DFT results

At the HSE06 level, ordered Cs0.5K2.5P (P3m1, no. 156) (remark: doubtful: it includes the strain energy of another functional's geometry) shows a formation energy of -0.21 eV/atom.

According to PBEsol, brannerite-type ZnV2O6 ((010) plane strained biaxially by -1.5%) has a V/N of 10.6 Å³/atom. Experimentally, unstrained ZnV2O6 (C2) has a volume of 11.07 Å³/atom (diffraction).

According to WC, cubic LaFeO3 (Pm-3m) has a total magnetic moment per atom of 0.61 μ_B/atom. When LaFeO3 (orthorhombic perovskite, Pnma) is measured, the saturation moment per atom is 0.0088 μB (single crystal, in a saturating field, weak ferromagnetic moment of canted antiferromagnet).

According to PBEsol, the Sc-Rh-Ga-Al compound ScRhGaAl4 (P4/mmm, no. 123) has a formation energy of -0.64 eV/atom.

At the HISS level, the Ta-Fe-Cu compound Ta2FeCu (P4/mmm, no. 123) shows a calculated band gap of 0.00 eV.

According to PBEsol, Pb4CdSeTe4 (I4/mmm) has an elastic stiffness constant C33 of 120.6 GPa, an elastic stiffness constant C44 of 12.86 GPa, an optical transition energy (median) of 1.954 eV, a Poisson's ratio from the Hill-averaged bulk and shear moduli of 0.265, a polycrystalline longitudinal elastic wave velocity v_l of 3.078 km/s and a speed of sound (shear waves, polycrystal) of 1.741 km/s.

At the HSE12s level, CdHg2S2Se (R3m, no. 160) (biaxially strained by -2.25% in the (0001) plane, cell otherwise fixed) shows a calculated direct band gap of 0.789 eV.

According to PET-OMAD-S (machine-learned potential), HgMg2S2Te (P3m1, no. 156) has an elastic stiffness constant C44 of 8.96 GPa, a Poisson's ratio from the Hill-averaged bulk and shear moduli of 0.380, a polycrystalline longitudinal elastic wave velocity v_l of 3.702 km/s, a speed of sound (shear waves, polycrystal) of 1.629 km/s and a Debye temperature derived from elastic moduli of 183.7 K.

At the HSE06 level, Mg2GaAl3O8 (magnesium gallium aluminum oxide) (R3m, no. 160) ((10-10) plane strained biaxially by -1.2%) shows a calculated direct band gap of 5.648 eV, a hole effective mass m_h* harmonically averaged over directions of 2.183 m₀, a strain energy E_s of 3.676 meV/atom and a mean in-plane stress σ_∥ (positive = tensile) of -4.904 GPa.

At the PBEsol level, V6Al2C (Immm) shows a lattice parameter along the a axis of 5.650 Å, a unit cell dimension b of 5.877 Å, a c-axis lattice parameter of 6.926 Å, a theoretical density of 5.366 g/cm³ and a mean distance to the closest neighbouring atom of 2.155 Å.

According to rVV10, VPt3S3Se5 (P3m1, no. 156) has a bulk elastic modulus of 50 GPa.

At the TM level, VFeAs2 (vanadium iron arsenide) (Pmc21, no. 26) (udud magnetic order) shows a N(E) within ~0.4 eV of E_F of 0.736 states/eV per atom, a largest atomic spin magnetic moment of 1.263 μB and an energy relative to the FM-initialized state of 29.41 meV per Fe atom.

At the HSE06 level, HgBe2SeTe2 (C222, no. 21) shows a formation energy of -0.23 eV/atom.

At the HSE06 level, the Rh-Cu-Al compound Rh4CuAl5 (P4/mmm, no. 123) ((001) plane strained biaxially by +2.4%) shows a calculated band gap of 0.00 eV.

According to HSE06, HfZrSnTe6 (hafnium zirconium tin telluride) (P3m1, no. 156) has a calculated band gap of 0.00 eV.

At the MACE-MPA-0+D3(BJ) (machine-learned potential) level, β-V2O5 (uniaxially strained by +3% along [010]) shows a strain energy E_s of 5.639 meV/atom and a stress along the uniaxial loading direction (positive for tension) of 5.205 GPa.

According to MACE-MPA-0 (machine-learned potential), Co2CuPtPd2Si6 (Pm) has a lowest optical phonon frequency at Γ (imaginary shown as negative) of 53.57 1/cm.

At the WC level, EuPo (Fm-3m, no. 225) shows a total magnetic moment per atom of 3.49 μ_B/atom.

At the HSE06+D3 level, C6H3Cl3 (C2/c, no. 15) shows a lattice parameter along the a axis of 9.570 Å, a unit cell dimension b of 11.29 Å, a c-axis lattice parameter of 7.228 Å, a theoretical density of 1.648 g/cm³, a mean distance to the closest neighbouring atom of 1.315 Å and a conventional unit cell angle β of 110.6 °.

At the r²SCAN+D3(BJ) level, C14H12N2O4 (P-1, no. 2) shows a V/N of 9.2 Å³/atom. Measurements on it find a volume of 9.58 Å³/atom (150 K, diffraction).

According to LDA, Mo2GaC MAX phase (P63/mmc) (-1.6% uniaxial strain along [0001]) has a N(E) within ~0.2 eV of E_F of 0.572 states/eV per atom.

According to PBEsol, stannite-type Cu2CdSnS4 has a V/N of 20.7 Å³/atom.

According to PBEsol+SOC, Li2MnCl4 (lithium manganese chloride) (I-4, no. 82) (UUD spin structure) has a total magnetic moment per atom of 0.24 μ_B/atom.

At the SevenNet-l3i5 (machine-learned potential) level, NaCl-type USb shows a shear modulus (VRH average) of 24.67 GPa, a Young's modulus E in the Hill approximation of 66.11 GPa, an elastic stiffness constant C11 of 195.2 GPa, an elastic stiffness constant C12 of 5.53 GPa, an elastic stiffness constant C44 of 5.17 GPa and a Poisson's ratio from the Hill-averaged bulk and shear moduli of 0.340.

At the rev-vdW-DF2 level, LiYI4 (lithium yttrium iodide) (P-1, no. 2) shows a calculated band gap of 2.30 eV.

At the r2SCAN level, the Pd-Cd compound Pd4Cd3 (R-3, no. 148) (fixed Pd4In3 cell) shows a mean distance to the closest neighbouring atom of 2.779 Å and a ⟨d⟩ from the Cd site to its 14 NNs of 3.003 Å.

At the HSE06 level, the Dy-Ag-Cu compound DyAgCu4 (F-43m, no. 216) ((111) plane strained biaxially by -1%) (remark: doubtful: the cells may be in different spin or electronic states, so their differences needn't come from the stated change) shows a N(E) within ~0.2 eV of E_F of 0.647 states/eV per atom, a spin polarization ratio near the Fermi energy of -37.41 % and a largest atomic spin magnetic moment of 4.742 μB.

At the r2SCAN level, V4Ru8Ga3Si (Pmmm) (-2% uniaxial strain along [010]) shows a lattice parameter along the a axis of 5.993 Å, a unit cell dimension b of 5.837 Å, a c-axis lattice parameter of 6.010 Å, a theoretical density of 9.870 g/cm³, a mean distance to the closest neighbouring atom of 2.567 Å and a shortest Si nearest-neighbour distance of 2.559 Å.

According to PBEsol, HfOS (P213, no. 198) (uniaxially strained by -1.5% along [001]) has a calculated direct band gap of 3.440 eV.

According to LDA, ZrW2MoC4 (zirconium tungsten molybdenum carbide) (C2/m, no. 12) (remark: doubtful: it includes the strain energy of another functional's geometry) has a formation energy of -0.17 eV/atom.

According to PET-OMAD-S (machine-learned potential), CaNi2As2 (calcium nickel arsenide) (P4/nmm, no. 129) ((001) plane strained biaxially by -1.5%) has a strain energy E_s of 2.887 meV/atom and a mean in-plane stress σ_∥ (positive = tensile) of -1.940 GPa.

According to PBEsol, the Ir-Co-Pt compound IrCo6Pt5 (Cmmm, no. 65) has a total magnetic moment per atom of 1.10 μ_B/atom.